Simulation summary

According to r2SCAN+rVV10, Ca2AuBi (space group Fm-3m) has a mean atomic volume of 26.7 Å³/atom.
According to r2SCAN, SrLaN2 (space group C2/m) has a mean atomic volume of 19.9 Å³/atom.
At the r2SCAN level, Sc3AlSe6 (space group Cmc21) shows a mean atomic volume of 23.1 Å³/atom.
In experiments on Cs3Mo6O2(PO4)2(P2O7)4 (P-1), the volume is 14.70 Å³/atom (diffraction). According to r2SCAN+U, Cs3Mo6O2(PO4)2(P2O7)4 (space group P-1) has a mean atomic volume of 14.9 Å³/atom.
According to r2SCAN, YAg2Sn (space group Pmmn) has a mean atomic volume of 22.1 Å³/atom.
At the r2SCAN level, Y4Co7Si6 (space group Im-3m) shows a mean atomic volume of 15.1 Å³/atom.
Experimentally, NH3BH3 (Pmn21) has a volume of 8.22 Å³/atom (200 K, diffraction). At the r2SCAN+rVV10 level, low-temperature orthorhombic ammonia borane (NH3BH3) shows a mean atomic volume of 7.6 Å³/atom.
According to r2SCAN, Hf3CuZn12 (space group P4/mmm) has a mean atomic volume of 15.2 Å³/atom.
At the r2SCAN level, MgNi6Al8 (space group R-3) shows a mean atomic volume of 13.8 Å³/atom.
At the r2SCAN level, TaNbMoCr (space group F-43m) shows a mean atomic volume of 15.9 Å³/atom.
According to r2SCAN, HfMo3Mn8 (space group P3m1) has a mean atomic volume of 14.2 Å³/atom.
According to r2SCAN, Co2AuSn4 (space group R-3m) has a mean atomic volume of 19.3 Å³/atom.
Experiment gives C5H3BrN2S (P21/c) a volume of 13.05 Å³/atom (100 K, diffraction). At the r2SCAN+rVV10 level, C5H3BrN2S (space group P21/c) shows a mean atomic volume of 12.6 Å³/atom.
According to r2SCAN, Ba2Mg3Ag (space group R-3m) has a mean atomic volume of 31.7 Å³/atom.
At the r2SCAN+rVV10 level, C13H14BrNO3 (space group C2) shows a mean atomic volume of 9.6 Å³/atom.
At the r2SCAN+U+rVV10 level, NaPbCu2Cl6 (space group P1) shows a mean atomic volume of 22.4 Å³/atom.
According to r2SCAN+U, Fr2RbVF6 (space group R-3m) has a mean atomic volume of 20.2 Å³/atom.
According to r2SCAN, Pd2PtBi (space group P4/mmm) has a mean atomic volume of 17.4 Å³/atom.
At the r2SCAN+rVV10 level, NaZn2AlSe4 (space group I-42m) shows a mean atomic volume of 24.2 Å³/atom.
According to r2SCAN, CaAl2Si2O8 (space group P-1) has a mean atomic volume of 13.1 Å³/atom.
Measurements on Pu3Pd4 (R-3) find a volume of 21.09 Å³/atom (diffraction). At the r2SCAN level, Pu3Pd4 (space group R-3) shows a mean atomic volume of 21.5 Å³/atom.
At the r2SCAN level, NiIr5Ga4 (space group P4/mmm) shows a mean atomic volume of 13.6 Å³/atom.
According to r2SCAN+U, Mn3Sn(PO4)6 (space group P1) has a mean atomic volume of 12.4 Å³/atom.
According to r2SCAN, HfVNi2Cu2Al2 (space group P-4m2) has a mean atomic volume of 13.2 Å³/atom.